trigonal WMo3Se3Te5 (space group P3m1), As_Te defect (site 1 of 5), 1 in every 15 substituted by LDA (remark: doubtful: it includes the strain energy of another functional's geometry) → substitution energy 0.7 eV
CoPt2Ni (space group Pmmm) by EAM (force field) → GH 60.90 GPa, E_Hill 167.5 GPa, isotropic Poisson ratio (VRH) 0.375, polycrystalline longitudinal sound velocity 4.294 km s⁻¹, polycrystalline shear wave velocity 1.919 km s⁻¹, Debye temperature from elastic constants 275.9 K
hexagonal NbSSe (space group P-6m2), neutral V_Nb defect (next to 6 S), 24-atom supercell, elemental reference states by MACE-MPA-0 (machine-learned potential) (remark: doubtful: it includes the strain energy of another functional's geometry) → ΔEf 5.3 eV
Pb2STe (space group R-3m), (11-20) surface, 6.7 Å film by r²SCAN → surface energy 0.5 J/m²
monoclinic Hg3ZnSe2S2 (space group Pm) by LDA → V/N 25 Å³ per atom
monoclinic ordered Ta0.25Nb0.75P (space group C2) by PBE → bulk modulus B0 192 GPa
orthorhombic ordered SnS1.5Se0.5 (space group Pmc21), sheet, 2L by revTPSS → calculated band gap 1.0 eV
cubic CuGaAl4O8 (space group F-43m) by PBE → electronic DOS in a window of about ±0.4 eV centered on the Fermi energy 0.059 states/eV per atom
monoclinic ZrSi2N4 (space group P21/m) by revPBE (remark: doubtful: it includes the strain energy of another functional's geometry) → formation energy from the elements -1.1 eV atom⁻¹
(11-20)-oriented trigonal RuWN2 surface (space group P3m1), 7.1 Å slab by LDA → average nearest-neighbour interatomic distance 1.965 Å, height difference between the highest and lowest nuclei in the film 5.892 Å, minimum atomic pair distance r_min 1.903 Å
rhombohedral TlBiS2 (space group R-3m), neutral V_Bi defect, referenced to the elemental phases, 28 atoms per supercell, biaxial ε∥ = +1.5% in (0001) by PET-OMat-S (machine-learned potential) → ΔEf 3.3 eV
(100)-oriented orthorhombic Si2CGe surface (space group Pmn21), 8.2 Å slab by PBEsol → surface energy 0.8 J/m²
(110)-oriented Rh surface, 6.7 Å slab by PBEsol → work function Φ 4.6 eV [experiment: work function 4.8 eV ((110) face)]
trigonal WMoS3Te (space group P3m1), neutral S_Te defect, supercell of 24 atoms by r²SCAN+rVV10 → calculated widest gap in the density of states around EF 0.635 eV, calculated E_gap (HOMO-LUMO) 0.635 eV
(001)-oriented triclinic ordered PbSe0.5Te0.5 surface (space group P-1), 14.5 Å slab by LDA → calculated band gap 0.6 eV [experiment: bulk PbSe0.5Te0.5 (alloy, Fm-3m): band gap 0.3 eV (300 K, optical gap)]
KHg2 (space group Imma), (110) surface, 11.2 Å film by PBE → work function Φ 2.8 eV